First-principles data

## Li2MnSnSe4 (#82), Ag dopant on a Mn site (Ag_Mn), on 1 of 4 sublattice sites
DFT-HSE06 results
calculated widest band gap in the vicinity of the Fermi level: 1.897 eV
calculated gap between the highest occupied and lowest unoccupied levels: 0.000 eV
largest local spin magnetic moment μ_spin: 4.466 μB
experiment: undoped Li2MnSnSe4 (orthorhombic): band gap 2.03 eV

## KAuH3 (#139)
DFT-r2SCAN results
calculated widest band gap in the vicinity of the Fermi level: 1.915 eV
calculated gap between the highest occupied and lowest unoccupied levels: 1.915 eV

## stannite Cu2HgGeS4
r2SCANh results
calculated widest band gap in the vicinity of the Fermi level: 0.914 eV
calculated gap between the highest occupied and lowest unoccupied levels: 0.914 eV
experiment: Cu2HgGeS4 (high-temperature orthorhombic, Pmn21): band gap 1.6 eV

## bixbyite indium sesquioxide
DFT-PBEsol results
calculated widest band gap in the vicinity of the Fermi level: 1.037 eV
calculated gap between the highest occupied and lowest unoccupied levels: 1.037 eV
experiment: band gap 2.7 eV (cubic bixbyite, single crystal, photoemission)